Calculated properties

defect chalcopyrite Ga2CdSe4, under biaxial strain of +2% in the (110) plane, other dimensions fixed by r2SCAN meta-GGA => electron band mass 0.16 m_0; vs measured: unstrained Ga2CdSe4 (I-4): electron mass 0.14 m_e (single crystal, 13 K, analysis of measured exciton spectra)